TaS2, ultrathin sheet, 2L, θ = 180°, S atop S by rev-vdW-DF2 → work function Φ 6.16 eV
Sc2TaNbO8 (Cmmm), superlattice with a 2 + 2 repeat by GGA-PBE → ΔEf -3.08 eV/atom
GaAlAs2 (R3m) by GW (G₀W₀@PBE) → calculated band gap 1.61 eV
InTe, ultrathin sheet, bilayer, 180° twist, Te on top of In by PBEsol+D3 → CBM depth below vacuum 4.06 eV
Ni2Cu2AlIn (P3m1), superlattice with a 2 + 2 repeat by GGA-PBEsol → ΔEf 0.08 eV/atom
Mn2Cu2Cd2AlIn (P4mm), superlattice with a 1 + 1 repeat by LDA → electronic DOS in a window of about ±0.4 eV centered on the Fermi energy 0.523 states/eV per atom, spin polarisation in the vicinity of the Fermi level -22.71 %, largest on-site spin moment 2.967 Bohr magnetons
Mg2LiAu (R-3m), superlattice with a 2 + 2 repeat by SevenNet-l3i5 (machine-learned potential) → average volume per atom 18.7 A^3/atom
BAlAs2 (P3m1) by GGA-PBEsol → density 4.320 g/cc, mean distance to the closest neighbouring atom 2.179 Å, lattice parameter along the a axis 3.654 Å, lattice parameter c 6.237 Å, mean nearest-neighbour (NN) distance of arsenic for a coordination number of 4 2.278 Å
MoSTe, sheet, two layers, parallel, S over a hollow by r²SCAN (remark: doubtful) → ionization energy 3.35 eV
FeCoNi (P3m1) by GGA-PBE → electronic DOS in a window of about ±0.4 eV centered on the Fermi energy 1.177 states/eV per atom, spin polarisation in the vicinity of the Fermi level -54.40 %, largest on-site spin moment 2.465 Bohr magnetons
BiSbSe2Te, ultrathin sheet, bilayer, 180° twist, Se on top of Te by r²SCAN+D3(BJ) (remark: doubtful) → CBM depth below vacuum 4.57 eV
HfCo2 (Fd-3m) by GGA-PBEsol → average volume per atom 13.0 A^3/atom [measured: volume 13.68 Å³/atom (diffraction)]
CdCl2, ultrathin sheet, parallel bilayer, Cl-on-Cd stacking by PBE+D3(BJ) → interlayer binding energy of the bilayer 0.182 J m⁻²
Nb4CN2 (I-4m2) by rSCAN (remark: doubtful: it includes the strain energy of another functional's geometry) → ΔEf -1.01 eV/atom
MgTlH3 (Pm-3m) by GGA-PBE → calculated band gap 0.93 eV
TaNbW2S4Se4 (Pm), superlattice with a 2 + 2 repeat by LDA → electronic DOS in a window of about ±0.4 eV centered on the Fermi energy 0.441 states/eV per atom
SnSiO4 (Pmn21) by GGA-PBEsol → harmonic mean of the directional hole effective masses 1.580 m0
TiSSe, ultrathin sheet, bilayer, 180° twist, Se on top of S by r²SCAN → work function Φ 5.62 eV
ScVSiGe (Pm), superlattice with a 1 + 1 repeat by GGA-PBE → electronic DOS in a window of about ±0.4 eV centered on the Fermi energy 0.596 states/eV per atom
Sc2InGaAl2N6 (P4mm), superlattice with a 1 + 1 repeat by GGA-PBEsol → ΔEf -1.04 eV/atom
MgCdCl4 (C2/m) by PBE+D3 (remark: doubtful) → harmonic mean of the directional hole effective masses 1.453 m0
SiSSe, ultrathin sheet by HSE06@PBE → calculated smallest direct gap 2.219 eV
Cd2MnNiS4 (P3m1), superlattice with a 2 + 2 repeat by LDA → average volume per atom 20.4 A^3/atom
PdPtGe2 (Pmc21), superlattice with a 1 + 1 repeat by optB88-vdW → ΔEf -0.39 eV/atom
Al2AsP (R3m), 1 + 1 superlattice by r²SCAN → VRH shear modulus G 48.35 GPa, E_VRH 121.6 GPa, VRH Poisson's ratio 0.257, hardness (Vickers, empirical estimate) 7.301 GPa, vL (polycrystal) 6.943 km/s, transverse wave speed cT in a polycrystalline solid 3.970 km/s
NaLiAl2S4 (P3m1), superlattice with a 1 + 1 repeat by GGA-PBEsol (remark: doubtful: it includes the strain energy of another functional's geometry) → ΔEf -1.04 eV/atom
TaNbCN (P3m1), superlattice with a 2 + 2 repeat by r²SCAN → electronic DOS in a window of about ±0.4 eV centered on the Fermi energy 0.349 states/eV per atom
Al2TeSe, ultrathin sheet by LDA (remark: doubtful) → ionization energy 5.22 eV
GeBiSbTe4, sheet, two layers, parallel, Te over Te by LDA (remark: doubtful) → work function Φ 5.39 eV
PbHfN2 (Ima2) by PET-OMat-S (machine-learned potential) → average volume per atom 18.3 A^3/atom
Cs2Na2TeS (P4mm), 1 + 1 superlattice by PBE+D3(BJ) → ΔEf -1.10 eV/atom
InGaSSe, ultrathin sheet, bilayer, 180° twist, Se above a hollow site by HSE06@PBE (remark: doubtful) → CBM depth below vacuum 4.43 eV